Calculated properties

Calculations on ordered AlTe0.25Se0.5S0.25 (P3m1) with MACE-MPA-0+D3(BJ) (machine-learned potential) yield a c44 of 8.03 GPa and a Poisson's ratio (Hill) of 0.285.

Calculations on GaBAs2 (P-4m2) (on the lattice of GaBP2) with PET-OMAD-S (machine-learned potential) yield a c44 of 62.12 GPa, a Poisson's ratio (Hill) of 0.357, an aggregate compressional wave velocity VP of 6.224 km s⁻¹, an aggregate shear-wave velocity VS of 2.932 km s⁻¹ and a Debye characteristic temperature from elastic data of 394.8 K.

Calculations on MgS2SeZn2 (P3m1) with SevenNet-l3i5 (machine-learned potential) yield a c44 of 16.32 GPa, a Poisson's ratio (Hill) of 0.344, an aggregate compressional wave velocity VP of 4.904 km s⁻¹, an aggregate shear-wave velocity VS of 2.390 km s⁻¹ and a Debye characteristic temperature from elastic data of 284.0 K.

Calculations on Nb4TiN5 (I4/mmm) with MACE-MPA-0 (machine-learned potential) yield a c44 of 71.77 GPa, a Poisson's ratio (Hill) of 0.332, an aggregate compressional wave velocity VP of 7.493 km s⁻¹, an aggregate shear-wave velocity VS of 3.760 km s⁻¹ and a Debye characteristic temperature from elastic data of 569.9 K.

Calculations on Ba3Hf2O9Sn (P4/mmm) with MACE-MPA-0 (machine-learned potential) yield a c44 of 87.43 GPa.

Calculations on D022 TaAl3 (I4/mmm) with PET-MAD-S 1.6 (machine-learned potential) yield a c44 of 106.7 GPa, a Poisson's ratio (Hill) of 0.187, an aggregate compressional wave velocity VP of 6.216 km s⁻¹, an aggregate shear-wave velocity VS of 3.855 km s⁻¹ and a Debye characteristic temperature from elastic data of 506.4 K.

Calculations on Mn (Fm-3m) with DFT (PBEsol) yield a c44 of 193.7 GPa, a Poisson's ratio (Hill) of 0.303, an aggregate compressional wave velocity VP of 7.532 km s⁻¹, an aggregate shear-wave velocity VS of 4.007 km s⁻¹ and a Debye characteristic temperature from elastic data of 611.7 K. When Mn (A12, I-43m) is measured, the longitudinal speed of sound is 5560 m/s. When Mn (complex cubic, I-43m) is measured, the transverse speed of sound is 3332 m/s (polycrystal). When Mn (phase not stated) is measured, the Debye temperature is 410 K (low temperature limit). When Mn (α, complex cubic, I-43m) is measured, the Poisson's ratio is 0.24.

With DFT (PBEsol), we obtain for L12 PdAu3 (Pm-3m) a c44 of 44.21 GPa, a Poisson's ratio (Hill) of 0.421, an aggregate compressional wave velocity VP of 3.534 km s⁻¹, an aggregate shear-wave velocity VS of 1.308 km s⁻¹ and a Debye characteristic temperature from elastic data of 174.3 K.

With PET-OMAD-S (machine-learned potential), we obtain for Ta2Al3C4 (P63/mmc) a c44 of 169.3 GPa, a Poisson's ratio (Hill) of 0.223, an aggregate compressional wave velocity VP of 7.046 km s⁻¹, an aggregate shear-wave velocity VS of 4.208 km s⁻¹ and a Debye characteristic temperature from elastic data of 623.0 K.

Calculations on BiLuPt (P42/mmc) with SevenNet-0 (machine-learned potential) yield a c44 of 17.44 GPa, a Poisson's ratio (Hill) of 0.395, an aggregate compressional wave velocity VP of 3.102 km s⁻¹, an aggregate shear-wave velocity VS of 1.294 km s⁻¹ and a Debye characteristic temperature from elastic data of 148.7 K. In the lab, BiLuPt (cubic half-Heusler, F-43m) shows a Debye temperature of 190 K (calorimetric, specific heat).

Calculations on Pd with DFT (r2SCAN) yield a c44 of 63.27 GPa, a Poisson's ratio (Hill) of 0.395, an aggregate compressional wave velocity VP of 4.531 km s⁻¹, an aggregate shear-wave velocity VS of 1.891 km s⁻¹ and a Debye characteristic temperature from elastic data of 258.2 K. Measurements on it find a C44 of 72 GPa (single crystal), a Poisson's ratio of 0.393 (polycrystal, 291 K, pure, cast), a longitudinal speed of sound of 4540 m/s (fcc, 293 K), a transverse speed of sound of 1900 m/s (fcc) and a Debye temperature of 275 K (fcc, 298 K, calorimetric).

Calculations on Au3Pd3Sn2 (P-6m2) with MACE-MPA-0 (machine-learned potential) yield a c44 of 14.99 GPa.

With SevenNet-l3i5 (machine-learned potential), we obtain for Al2O5Zn2 (P63/mmc) a c44 of 53.68 GPa.

With DFT (r2SCAN), we obtain for MoPb2 (P6222) a c44 of 47.20 GPa, a Poisson's ratio (Hill) of 0.308, an aggregate compressional wave velocity VP of 3.506 km s⁻¹, an aggregate shear-wave velocity VS of 1.846 km s⁻¹ and a Debye characteristic temperature from elastic data of 219.1 K.

Calculations on In2AgSn (P4/mmm) with PET-OMat-S (machine-learned potential) yield a c44 of 6.90 GPa, a Poisson's ratio (Hill) of 0.415, an aggregate compressional wave velocity VP of 2.725 km s⁻¹, an aggregate shear-wave velocity VS of 1.036 km s⁻¹ and a Debye characteristic temperature from elastic data of 119.9 K.

With PET-OMat-S (machine-learned potential), we obtain for ordered InP0.2As0.4Sb0.4 (R3m) a c44 of 17.93 GPa.

With PET-OMat-S (machine-learned potential), we obtain for CrHf2N2W (P4mm) a c44 of 114.4 GPa, a Poisson's ratio (Hill) of 0.273, an aggregate compressional wave velocity VP of 5.675 km s⁻¹, an aggregate shear-wave velocity VS of 3.170 km s⁻¹ and a Debye characteristic temperature from elastic data of 451.2 K.

Calculations on CCr4N4Ta (P3m1) with MACE-MPA-0 (machine-learned potential) yield a c44 of 100.0 GPa, a Poisson's ratio (Hill) of 0.300, an aggregate compressional wave velocity VP of 6.966 km s⁻¹, an aggregate shear-wave velocity VS of 3.721 km s⁻¹ and a Debye characteristic temperature from elastic data of 600.1 K.

Calculations on AuLiMgSn (F-43m) (lattice parameters set to LiMgPdSn values) with DFT (PBE) yield a c44 of 59.29 GPa and a Poisson's ratio (Hill) of 0.371.

Calculations on CoNiPt (P3m1) with SevenNet-0 (machine-learned potential) yield a c44 of 67.84 GPa, a Poisson's ratio (Hill) of 0.360, an aggregate compressional wave velocity VP of 5.050 km s⁻¹, an aggregate shear-wave velocity VS of 2.362 km s⁻¹ and a Debye characteristic temperature from elastic data of 339.1 K.

With PET-OMAD-S+D3(BJ) (machine-learned potential), we obtain for ordered WS1.75Te0.25 (P3m1) a c44 of 27.57 GPa and a Poisson's ratio (Hill) of 0.230.

With SevenNet-l3i5 (machine-learned potential), we obtain for Ba2O6PbZr (P4/mmm) a c44 of 65.53 GPa, a Poisson's ratio (Hill) of 0.257, an aggregate compressional wave velocity VP of 5.663 km s⁻¹, an aggregate shear-wave velocity VS of 3.240 km s⁻¹ and a Debye characteristic temperature from elastic data of 426.1 K.

Calculations on ordered Ge0.5Si2.5N4 (R-3m) with PET-OMat-S (machine-learned potential) yield a c44 of 207.1 GPa.

With GFN1-xTB (tight binding), we obtain for AsGa3P2 (I-4m2) a c44 of 42.80 GPa, a Poisson's ratio (Hill) of 0.277, a hardness (Vickers, empirical estimate) of 5.171 GPa, an aggregate compressional wave velocity VP of 5.157 km s⁻¹, an aggregate shear-wave velocity VS of 2.865 km s⁻¹ and a Debye characteristic temperature from elastic data of 334.3 K.

Calculations on Ag2NaNbS4 (I-42m) with SevenNet-l3i5 (machine-learned potential) yield a c44 of 11.70 GPa.

With EAM (force field), we obtain for CoFe4Ni2Pt (P4/mmm) (remark: doubtful: it relaxed to a cell whose proportions differ from the given one's by over 8%) a c44 of 123.9 GPa, a Poisson's ratio (Hill) of 0.345, an aggregate compressional wave velocity VP of 5.032 km s⁻¹, an aggregate shear-wave velocity VS of 2.448 km s⁻¹ and a Debye characteristic temperature from elastic data of 363.2 K.

Calculations on wurtzite ZnTe (P63mc) with Stillinger-Weber (force field) yield a c44 of 18.49 GPa, a Poisson's ratio (Hill) of 0.327, an aggregate compressional wave velocity VP of 3.719 km s⁻¹, an aggregate shear-wave velocity VS of 1.887 km s⁻¹ and a Debye characteristic temperature from elastic data of 206.5 K. As measured, ZnTe (F-43m) has a Poisson's ratio of 0.31, a longitudinal speed of sound of 3.8 km/s (298 K) and a Debye temperature of 223 K.

With DFT (r2SCAN), we obtain for B2 HgLi a c44 of 29.12 GPa, a Poisson's ratio (Hill) of 0.283, an aggregate compressional wave velocity VP of 2.523 km s⁻¹, an aggregate shear-wave velocity VS of 1.388 km s⁻¹ and a Debye characteristic temperature from elastic data of 175.1 K.

Calculations on Ag3Cu3Sn2 (P-6m2) with MACE-MPA-0 (machine-learned potential) yield a c44 of 27.05 GPa, a Poisson's ratio (Hill) of 0.368, an aggregate compressional wave velocity VP of 3.431 km s⁻¹, an aggregate shear-wave velocity VS of 1.566 km s⁻¹ and a Debye characteristic temperature from elastic data of 204.1 K.

Calculations on Co3FeMnNi3 (P-4m2) with MEAM (force field) yield a c44 of 93.49 GPa, a Poisson's ratio (Hill) of 0.326, an aggregate compressional wave velocity VP of 5.902 km s⁻¹, an aggregate shear-wave velocity VS of 3.002 km s⁻¹ and a Debye characteristic temperature from elastic data of 446.5 K.

Calculations on AgCl6Cs2Tl (P4/mmm) with SevenNet-0 (machine-learned potential) yield a c44 of 7.37 GPa.

With PET-OMat-S (machine-learned potential), we obtain for Fe3Pt3ScTa (P-4m2) a c44 of 88.87 GPa.